compound  symmetry  theory  remark  atomic volume [A^3/atom]  experiment
GaSbS₂  R3̄m, No. 166  r2SCAN  -  22.2  -
In₂NbVO₈  Amm2, No. 38  r2SCAN  -  14.2  -
ZrNbFe₂AsP  Pmn2₁, No. 31  PET-OMat-S (machine-learned potential)  -  14.0  -
Mo₃WCr₉  R3m, No. 160  PET-OMat-S (machine-learned potential)  -  13.0  -
Hf2FeCu  Fm-3m  PET-OMat-S (machine-learned potential)  -  16.1  -
LaY₃Lu₂N₆  C2, No. 5  r2SCAN+rVV10  -  14.8  -
In₂MnTeO₈  Cmmm, No. 65  PET-OMat-S (machine-learned potential)  -  12.3  -
HfPt₂S₂Se₄  C2/m, No. 12  rVV10  -  22.7  -
CuGe  P6₃/mmc, No. 194  PBEsol  -  15.1  -
YPt₂Ni₃  P6/mmm, No. 191  PBEsol  -  15.0  -
Li₂Sc₂Ti₃RuO₁₂  P1, No. 1  PBEsol  -  10.1  -
TaWCo₄  P3̄m1, No. 164  EAM (force field)  -  12.9  -
Nb₂PtAl₃  R3̄m, No. 166  HSE06  -  15.5  -
CdHgZn₆Te₇Se  Cm, No. 8  Stillinger-Weber (force field)  -  28.8  -
La₂Pt₆Ga  C2/m, No. 12  PBEsol  -  18.7  -
tI32-BaGe₃  -  MACE-MPA-0 (machine-learned potential)  -  25.4  -
Ca₂Co₂SiN  Immm, No. 71  MACE-MPA-0 (machine-learned potential)  -  16.3  -
MgCe₆Sn  P4/mmm, No. 123  r2SCAN  doubtful  28.7  -
YSc₂In₃Te₆  C2/m, No. 12  mBEEF  -  32.3  -
Ga₂Sn₂Bi  I4/mmm, No. 139  PBEsol  -  24.5  -
Zr₂HfMoC₄  P2/m, No. 10  PBEsol  -  11.8  -
montroydite (mercury oxide)  -  r2SCAN+D3(BJ)  -  16.2  volume 16.07 Å³/atom (diffraction)
Ti₄Nb₃  I4/mmm, No. 139  r2SCAN+D3(BJ)  -  17.1  -
Zn₃Cd₃S₄Se₂  P1, No. 1  HSE06  -  23.7  -
Y3PSb2  Fmmm  r2SCAN-L  -  27.3  -
Hg₂MgZn₃SSe₅  Cm, No. 8  r2SCAN  -  24.9  -
MnFeAs  F4̄3m, No. 216  PBEsol  -  13.3  MnFeAs (P4/nmm): volume 14.00 Å³/atom (diffraction)
MgZr₅ScSn  Amm2, No. 38  PET-OMat-S (machine-learned potential)  -  22.5  -
Sc2ZnN  Cmcm  PBEsol  -  14.7  -
Bi₂SSe₂  Cm, No. 8  r2SCAN+D3(BJ)  -  28.0  -
MoWP₂O₈F₂  P1̄, No. 2  PBEsol  doubtful: the cells may be in different spin or electronic states, so their differences needn't come from the stated change  13.4  -
ZnGeSbAs  I2₁2₁2₁, No. 24  r2SCAN  -  25.3  -